Computed values

the silver yttrium telluride AgYTe2 [No. 160] was studied in HSE03, where its calculated band-gap energy equals 1.2 eV. Within PET-OMAD-S (machine-learned potential), ordered MgS0.6Se0.4 [No. 8] (ε_biax = +2.4% in the (001) plane) is found to have an E(ε) − E(0) of 4.592 meV atom⁻¹ and a mean in-plane stress σ∥ (positive = tensile) of 1.317 GPa. MgZn4SeTe4 [No. 44] (+2.4% [001] uniaxial strain) was studied in DFT-PBEsol (remark: without LO-TO splitting), where its maximum zone-center phonon frequency (no LO-TO splitting) equals 300 cm^-1. ordered Mg0.25Cd0.75Te [No. 156] (+2% [1-100] uniaxial strain) was studied in DFT-r2SCAN, where its atomic volume equals 35 Å^3/atom. ordered Co4Sn0.5Ge0.5 [No. 12] was studied in BEEF-vdW, where its atomic volume equals 14 Å^3/atom. Within DFT-r2SCAN, PtPd [P63/mmc] (on the lattice of PtAu) is found to have a phonon-induced electrical resistivity parallel to the basal plane at 300 K of 19.34 uOhm cm, a c-axis electron-phonon resistivity at 300 K of 48.82 uOhm cm, an electron-phonon coupling strength λ of 0.710 and a 300 K electron mean free path of 2.986 nm. In experiments on ZrO2 (P42/nmc), the highest zone-centre phonon is 648 cm⁻¹ (tetragonal, powder, Raman spectroscopy). Within DFT-PBEsol, the zirconium oxide ZrO2 [No. 137] (remark: doubtful; without LO-TO splitting) is found to have a maximum zone-center phonon frequency (no LO-TO splitting) of 640 cm^-1. Within B1WC, ordered GeS1.5Se0.5 [No. 6] is found to have a calculated minimum vertical band gap of 1.163 eV. Zr2TiS2Se4 [No. 156] was studied in r2SCAN+rVV10 (remark: doubtful: the gap is so narrow that the bands may be inverted), where its orientationally averaged effective hole mass (harmonic average) equals 0.269 m₀. the hafnium zirconium oxide Hf5ZrO3 [No. 157] was studied in vdW-DF, where its density of electronic states g(E) within roughly 0.2 eV on either side of the Fermi level equals 0.247 states/eV per atom. Cs2Cd2SSe2 [No. 12] (ε_biax = -1% in the (100) plane) was studied in SevenNet-0+D3(BJ) (machine-learned potential), where its lowest zone-centre optic mode frequency (negative when imaginary) equals 33.60 cm^-1. Y4LaAl5 [P4/mmm] was studied in PET-OMat-S (machine-learned potential), where its atomic volume equals 24 Å^3/atom. Cd3ZnTe4 [P-43m] was studied in PET-MAD-S 1.6 (machine-learned potential), where its lattice thermal conductivity (κxx + κyy + κzz)/3 at 300 K equals 4.788 W/m·K and its lattice thermal conductivity (κxx + κyy + κzz)/3 at 300 K with one isotope per element equals 4.858 W/m·K. the barium lanthanum tin oxide BaLaSn2O6 [No. 225] was studied in SevenNet-l3i5 (machine-learned potential), where its atomic volume equals 15 Å^3/atom. the beryllium zinc telluride BeZnTe2 [No. 115] (uniaxial [001] strain of +1.5%, laterally clamped) was studied in DFT-PBEsol, where its static dielectric constant κ equals 10. Within DFT-PBEsol, Cu5Ag intermetallic [No. 187] is found to have a lowest zone-centre optic mode frequency (negative when imaginary) of 47.51 cm^-1, a phonon-induced electrical resistivity parallel to the basal plane at 300 K of 2.727 uOhm cm, a c-axis electron-phonon resistivity at 300 K of 2.805 uOhm cm, an electron-phonon coupling strength λ of 0.176 and a 300 K electron mean free path of 27.99 nm. When GaAs (F-43m) is measured, the volume is 22.59 Å³/atom (diffraction). the gallium arsenide GaAs [No. 136] was studied in WC, where its atomic volume equals 24 Å^3/atom. As measured, NaCl (Fm-3m) has a volume of 21.99 Å³/atom (293 K, diffraction). halite (NaCl) was studied in DFT-PBEsol, where its atomic volume equals 22 Å^3/atom. Within DFT-r2SCAN, Ca2Sb2O7 [No. 2] is found to have a me* of 0.43 m₀. Within PET-MAD-S 1.6+D3(BJ) (machine-learned potential), the indium sulfide In2S3 [No. 167] (ε_biax = -0.5% in the (10-10) plane) is found to have a lowest zone-centre optic mode frequency (negative when imaginary) of 65.09 cm^-1. Within RPA@r2SCAN, V3CrW2 intermetallic [No. 38] is found to have an E_form of -0.1 eV per atom. Within DFT-r2SCAN, ordered AlP0.875As0.125 [No. 156] is found to have a crystallographic density Dx of 2.528 g/cm3, a nearest-neighbor distance averaged over all atoms of 2.379 angstrom, a cell length a of 3.884 angstrom, a lattice constant c of 25.53 angstrom and a mean distance between the aluminum site and the 4 closest atoms of 2.383 angstrom. Within DFT-r2SCAN, OF2 [No. 141] (at p = 0.5 GPa) is found to have a calculated minimum vertical band gap of 3.880 eV. Zn2Ga2O5 [R3m] was studied in DD-r2SCANH+SOC, where its calculated band-gap energy equals 4.0 eV.